| compound | space group | case | experiment | theory | mean atomic volume [Å3/atom] |
|---|---|---|---|---|---|
| AgTlTe | Pnma | - | volume 27.44 Å³/atom (diffraction) | r2SCAN | 29 |
| Co3Pd2 | I4/mmm | spins ferromagnetic | - | PBEsol | 12 |
| MgZnAl4O8 | F-43m | biaxially strained by +1.5% in the (001) plane | - | PBE | 10 |
| ordered Mg0.25Cd0.75O | P3m1 | - | - | MACE-MPA-0 (machine-learned potential) | 16 |